Computed values

compound, symmetry, system, measured, functional, remark, result
Cd2Hg3S3Se2, Imm2, -2.4% biaxial strain in the (001) plane, -, hybrid DFT (HSE06), -, atomic volume 26.7 Å^3/atom
NiRu2, P-3m1, +1.6% isotropic strain within the (0001) plane, -, DFT (r2SCAN), -, bulk resistivity at room temperature 19.6 uOhm cm
HgZn2SeTe2, Imm2, +1% uniaxial strain along [010], -, HISS, -, calculated energy gap 1.41 eV
Ba2O6RuZn, Fm-3m, -, -, hybrid DFT (HSE06), "not the ground state; doubtful: the run may have ended in a false, metastable or unconverged electronic or spin state", N(E) within ~0.2 eV of E_F 0.443 states/eV per atom
HSeTeY, Pm, -, -, HSE06+D3, -, calculated E_g^dir 2.090 eV
V2W, C2/m, -, -, DFT (r2SCAN), -, atomic volume 14.2 Å^3/atom
Al3Nb2Pd6Ta, Cmmm, -, -, OFR2, -, N(E) within ~0.4 eV of E_F 0.596 states/eV per atom; mixing energy relative to NbPd2Al and TaPd2Al in the P4/mmm structure -0.648 meV atom⁻¹
AuBrCsRb, F-43m, -, -, hybrid DFT (HSE06), -, atomic volume 39.7 Å^3/atom
H2SeSr2, I4/mmm, -, -, MS2, -, formation energy per atom -1.24 eV per atom
Ru2Ti, Fd-3m, -, -, SevenNet-0 (machine-learned potential), -, lowest optical phonon frequency at Γ (imaginary shown as negative) -29.93 1/cm
monoclinic hafnium oxide, -, "uniaxial strain ∥ [001]: +3%, transverse dimensions constant", unstrained HfO2 (P21/c): band gap 5.9 eV, hybrid DFT (HSE06), -, calculated energy gap 5.73 eV
B2CIr2La, I4/mmm, -, -, r2SCAN+rVV10, -, formation energy per atom -0.65 eV per atom
AsBi2Ga4In2P3, C2, -, -, r2SCAN+rVV10, -, atomic volume 25.7 Å^3/atom
Au2BaCaZn2, P-3m1, -, -, MS-B86bl, -, atomic volume 25.1 Å^3/atom
ZnGa2SnN4, I-42m, -, -, DFT (r2SCAN), -, lowest optical phonon frequency at Γ (imaginary shown as negative) 165.3 1/cm
Ge7Si3Sn2, P3m1, +4.5% shear deformation between [1-100] and [11-20], -, SG4, -, lowest optical phonon frequency at Γ (imaginary shown as negative) 32.31 1/cm